Calculated properties

crystal & space group & method & mean atomic volume [Å^3/atom] & measured \\
\hline
Sc4MgRh3 & P4/mmm & r2SCAN & 18 & - \\
Y3Ni2Zn4 & C2/m & r2SCAN & 19 & - \\
cubic In7Sb & #225 & r2SCAN & 27 & - \\
Mg2Ir3Ge & R-3m & r2SCAN & 16 & - \\
orthorhombic AgPdSc & #63 & r2SCAN & 17 & - \\
cubic InCuMgY & #216 & r2SCAN & 21 & - \\
tetragonal HgCu2CaRa2O6 & #123 & r2SCAN & 17 & - \\
Ba4SnSb & I41/amd & r2SCAN & 48 & - \\
CeScSi & I4/mmm & r2SCAN & 25 & volume 24.26 Å³/atom (diffraction) \\
tetragonal AlPd2Hf2 & #127 & r2SCAN & 18 & - \\
orthorhombic Al6YSr & #25 & r2SCAN & 21 & - \\
hexagonal dicobalt germanide & - & r2SCAN & 12 & - \\
orthorhombic Sc3LiS4 & #65 & r2SCAN & 18 & - \\
monoclinic NpCeLa2N4 & #10 & r2SCAN & 17 & - \\
Cu2FeBr6 & C2/c & r²SCAN+U+rVV10 & 28 & - \\
cubic CuBiRb2Br6 & #225 & r²SCAN+rVV10 & 32 & - \\